With HSE06, we obtain for KCu(HSeO3)2Br (P2/c) a computed smallest valence-to-conduction band separation at the same k-point of 3.37 eV.
With HSE06, we obtain for KMgPuBr6 (P-31c) a computed smallest valence-to-conduction band separation at the same k-point of 3.46 eV.
With HSE06, we obtain for K8Bi2Se (Immm) a computed smallest valence-to-conduction band separation at the same k-point of 0.72 eV, a computed band gap with SOC of 0.28 eV and a computed smallest direct gap including spin–orbit coupling (SOC) of 0.36 eV.
Calculations on alpha'-strontium orthosilicate with HSE06 yield a computed smallest valence-to-conduction band separation at the same k-point of 6.24 eV and a computed band gap with SOC of 6.24 eV.
With HSE06, we obtain for MnP4O12 (Pbcn) a computed smallest valence-to-conduction band separation at the same k-point of 3.10 eV.
With HSE06, we obtain for K2SrNp2O7 (I4/mmm) a computed smallest valence-to-conduction band separation at the same k-point of 3.09 eV.
Calculations on C13H10Cl2O3S (P-1) with HSE06 yield a computed smallest valence-to-conduction band separation at the same k-point of 4.68 eV and a computed band gap with SOC of 4.68 eV.
Calculations on TlErTe2 (R-3m) with HSE06 (remark: 4f levels left out) yield a computed smallest valence-to-conduction band separation at the same k-point of 2.01 eV, a computed band gap with SOC of 0.83 eV and a computed smallest direct gap including spin–orbit coupling (SOC) of 1.79 eV.
Calculations on CaHfWO6 (P-31c) with HSE06 yield a computed smallest valence-to-conduction band separation at the same k-point of 5.03 eV, a computed band gap with SOC of 4.91 eV and a computed smallest direct gap including spin–orbit coupling (SOC) of 4.92 eV.
With HSE06, we obtain for CdS6I2 (C2/m) a computed smallest valence-to-conduction band separation at the same k-point of 2.80 eV, a computed band gap with SOC of 2.72 eV and a computed smallest direct gap including spin–orbit coupling (SOC) of 2.78 eV.
Calculations on Ca5As3F (I4/mcm) with HSE06 yield a computed smallest valence-to-conduction band separation at the same k-point of 1.51 eV and a computed band gap with SOC of 1.44 eV.
With HSE06, we obtain for K2Na2HgSb2 (R-3m) a computed smallest valence-to-conduction band separation at the same k-point of 1.40 eV, a computed band gap with SOC of 1.22 eV and a computed smallest direct gap including spin–orbit coupling (SOC) of 1.22 eV.
With HSE06, we obtain for ordered W0.5Mo0.5S2 (Amm2) a computed smallest valence-to-conduction band separation at the same k-point of 2.14 eV, a computed band gap with SOC of 1.50 eV and a computed smallest direct gap including spin–orbit coupling (SOC) of 1.95 eV. In experiments on W0.5Mo0.5S2 (alloy, P63/mmc), the smallest direct gap is 1.85 eV (photoluminescence) and the band gap is 1.4 eV (photoluminescence at ambient conditions).
With HSE06, we obtain for Cs2La2PaSe6 (C2/m) a computed smallest valence-to-conduction band separation at the same k-point of 2.17 eV.
Calculations on SrBiNbO6 (P-31c) with HSE06 yield a computed smallest valence-to-conduction band separation at the same k-point of 3.10 eV, a computed band gap with SOC of 3.03 eV and a computed smallest direct gap including spin–orbit coupling (SOC) of 3.12 eV.
Calculations on K4NaI5 (R-3m) with HSE06 yield a computed smallest valence-to-conduction band separation at the same k-point of 4.91 eV, a computed band gap with SOC of 4.57 eV and a computed smallest direct gap including spin–orbit coupling (SOC) of 4.57 eV.